Calculated properties

PET-OMat-S (machine-learned potential) predicts that AuAg₂Zn in I4̄m2, tetragonal (remark: without LO-TO splitting) has a top optical phonon of 156 cm-1.
PET-MAD-S 1.6 (machine-learned potential) predicts that BaW₂S₆ in C2/m, monoclinic has a bulk modulus of 54 GPa.
HSE06 gives ordered Sn₀.₄Ge₀.₂Si₀.₄ in R3̄m, rhombohedral (remark: doubtful) a computed band gap of 0.2 eV.
HSE06 predicts that Nb2MoO8 in P1 (+0.8% biaxial strain in the (001) plane) has a computed smallest direct gap of 3.872 eV.
PBEsol gives GaSb (gallium(III) antimonide) a volume of 29 Å³/atom.
HSE12s gives Sc₃Ir₃Co₃Al₂In in Imm2, orthorhombic a density of states within about 0.4 eV of the Fermi level of 0.174 states/eV per atom and an energy of mixing from ScIrCoAl and ScIrCoIn in the F-43m structure of 5.862 meV/atom.
r2SCAN predicts that SrIn₂O₄ (strontium indium oxide) in Cmcm, orthorhombic has an energy of formation of -2.2 eV/atom.
LDA gives LiCaTeI in R3m, rhombohedral an elastic constant C11 of 24.66 GPa, an elastic constant C12 of 20.18 GPa, an elastic constant C13 of 19.18 GPa, an elastic constant C33 of 27.85 GPa and an elastic constant C44 of 1.49 GPa.
LDA gives MgLuNO in Pmma, orthorhombic (remark: doubtful: it includes the strain energy of another functional's geometry) an energy of formation of -2.4 eV/atom.
HISS+SOC gives Ca₅Mg in P6̄2m, hexagonal a computed band gap of 0.0 eV.
PET-OMat-S (machine-learned potential) gives VW₂MoSi₈ in Pmmm, orthorhombic (remark: without LO-TO splitting) a top optical phonon of 447 cm-1.
PET-OMat-S (machine-learned potential) gives alpha-Sr₂VO₄ (+3% equibiaxial strain in (001), other strain components zero) an energy relative to the unstrained cell of 17.88 meV/atom and a mean in-plane stress, positive in tension of 6.358 GPa.
r2SCAN predicts that V₄CrFe in P4/mmm, tetragonal (-1% equibiaxial strain in (001)) has a lattice constant a of 2.859 Å, a lattice constant c of 8.877 Å, a density of 7.131 g/cm³, a mean distance to the nearest neighbour of 2.480 Å, a shortest distance from Fe to its first shell of neighbours of 2.478 Å and a longest distance from Fe to its first shell of neighbours of 2.478 Å.
r2SCAN+SOC gives Ti₄ZnC₂S in P6̄m2, hexagonal an energy of formation of -1.1 eV/atom.
AM05 predicts that Zr₂TiRh in P4/mmm, tetragonal has a volume of 18 Å³/atom.
r2SCAN predicts that In2NP in R3m has an energy of formation of -0.1 eV/atom.
PET-OMat-S (machine-learned potential) gives 4H-zinc(II) sulfide (-2.4% uniaxial deformation along [112̄0]) an energy relative to the unstrained cell of 3.451 meV/atom and a uniaxial stress, positive in tension of -2.299 GPa.
PBEsol predicts that Y₂Co₃RuP₄ in C222, orthorhombic has an energy of mixing from YCo2P2 and YRu2P2 in the I4/mmm structure of 22.59 meV/atom, a Poisson's ratio (Hill average) of 0.240, a longitudinal speed of sound in a polycrystal of 6.708 km/s, a transverse speed of sound in a polycrystal of 3.925 km/s and an elastic Debye temperature of 540.2 K.
N12 gives B-tantalum(V) oxide (-1.5% equibiaxial strain in (001)) a computed band gap of 3.3 eV. In experiments on unstrained Ta2O5 (Amm2), the band gap is 4.0 eV (powder, diffuse reflectance).
PBEsol predicts that MgPb₂S₂Se in Immm, orthorhombic (remark: doubtful) has a static permittivity of 64.
LDA gives MgNbGa₂ in P4/mmm, tetragonal (constrained to the MgZrGa₂ lattice) a lowest optical phonon at the zone centre (negative if imaginary) of 134.8 cm⁻¹.
r2SCAN+rVV10 gives WOCl₄ (tungsten tetrachloride oxide) in I4, tetragonal (-0.5% equibiaxial strain in (001)) a lattice constant a of 8.386 Å, a lattice constant c of 3.905 Å, a density of 4.131 g/cm³, a mean distance to the nearest neighbour of 2.105 Å, a shortest distance from Cl to its first shell of neighbours of 2.291 Å and a longest distance from Cl to its first shell of neighbours of 2.291 Å. Experimentally, unstrained WOCl4 (tetragonal, I4) has a = 8.463, c = 3.989 Å (X-ray powder diffraction) and a density of 3.95 g/cm³.
GFN1-xTB (tight binding) predicts that Ag₂TeI₄ in I4/m, tetragonal has a bulk modulus of 10 GPa.
PBEsol gives Sb₃AlNAs₃ in Cm, monoclinic (constrained to the In₃AlNAs₃ lattice) a mean distance to the nearest neighbour of 2.385 Å and a mean distance from the Sb site to its first shell of neighbours of 2.639 Å.
LDA predicts that AsSe₃S₂F in P1, triclinic has a hole mass (harmonic mean over directions) of 0.692 m_e.
PBEsol predicts that LaAgSi in I4̄m2, tetragonal (remark: doubtful) has a resistivity times mean free path, ρλ (along c) of 47.78 10⁻¹⁶ Ω m².
r2SCAN predicts that Ge3N4 in I-43d has a density of 5.755 g/cm³, a mean distance to the nearest neighbour of 1.847 Å, a lattice constant a of 6.812 Å and a shortest distance from Ge to another atom of 1.847 Å. In experiments on Ge3N4 (phase not stated), the density is 5.24 g/cm³ (298 K).
r2SCAN gives Al₂BP₃ in P3m1, trigonal a volume of 18 Å³/atom.
HSE06 gives Ti₄RhPd in P4/mmm, tetragonal (-3% equibiaxial strain in (001)) (remark: without LO-TO splitting) a top optical phonon of 344 cm-1.
PET-MAD-S 1.6 (machine-learned potential) predicts that NaLaTe₂ in R3̄m, rhombohedral has a bulk modulus of 28 GPa.
PBEsol gives RbSc₂Cl₇ in Cmmm, orthorhombic (-1.5% equibiaxial strain in (001)) a computed smallest direct gap of 2.452 eV.
r2SCAN gives Cs3Li2I5 in Imm2 (remark: without LO-TO splitting) a top optical phonon of 315 cm-1.